Simulation summary

1. AlInN2 in P3m1, trigonal: DFT-LDA average volume per atom 12.6 Å³/atom
2. As4Cu12S13 in I-43m, cubic, biaxially strained by -1% in the (001) plane: PET-OMAD-S (machine-learned potential) average volume per atom 17.4 Å³/atom [experiment: unstrained As4Cu12S13 (I-43m): volume = 18.24 Å³/atom (diffraction)]
3. Sc2Hf5ZrN2 in Amm2: DFT (PBE) average volume per atom 18.7 Å³/atom
4. AgCu3Ni2Sn2 in R3m: PET-OMat-S (machine-learned potential) Hill shear modulus 18.30 GPa, VRH-averaged elastic modulus E 52.24 GPa, elastic constant C11 175.1 GPa, elastic constant C12 103.8 GPa, elastic constant C13 84.34 GPa, elastic constant C33 185.2 GPa
5. HfMoO8TiW in Pmmm, orthorhombic, biaxially strained by +2% in the (100) plane: DFT (PBE) (remark: doubtful: the average over energy may be far from the value at the Fermi level itself, and can even change the other way) mean density of states in a window of roughly ±0.4 eV centred on E_F 0.487 states/eV per atom
6. MgCl2 (magnesium chloride) in P-4m2, tetragonal: PBE+D3(BJ) minimum optical phonon frequency ω_min at the Γ point (imaginary modes negative) 86.75 1/cm, mean electronic dielectric constant ε_∞ 2.567, static refractive index n(0) averaged over directions 1.602, optical anisotropy Δn (n_e − n_o) -0.018 [experiment: MgCl2 (R-3m): refractive index = 1.675 (at 589 nm)]
7. Mo4SSe7 in P3m1, -2.4% biaxial strain in the (0001) plane: HSE06@PBE calculated band-gap energy 1.11 eV
8. HgS4Zn3 in P3m1, trigonal, biaxially strained by -1.5% in the (0001) plane: r2SCAN meta-GGA directionally averaged hole effective mass (harmonic mean) 0.487 m_e
9. PbSb2Te4 in R-3m, rhombohedral, biaxially strained by +3% in the (0001) plane: optB88-vdW (remark: doubtful: the gap is so narrow that the bands may be crossed or inverted) calculated band-gap energy 0.14 eV
10. Ca2H3O6P in P-62m, hexagonal, uniaxially strained by +2.4% along [0001]: MACE-MPA-0 (machine-learned potential) total energy per atom referenced to zero strain 1.437 meV/atom, uniaxial stress (+ tensile, − compressive) 1.707 GPa
11. GeO4Sn in Cmmm, orthorhombic, uniaxially strained by -1.5% along [010]: DFT (PBE) unit-cell edge length a 6.512 Å, b 6.545 Å, c 3.102 Å, ρ_calc 6.414 g/cm^3, mean nearest-neighbor separation 1.947 Å, minimum first-shell coordination distance d_min of O 1.902 Å
12. K2NbO6Ta in P4/mmm, tetragonal, [001]–[100] shear strain: +5.4%: DFT-LDA (remark: doubtful) directionally averaged hole effective mass (harmonic mean) 1.480 m_e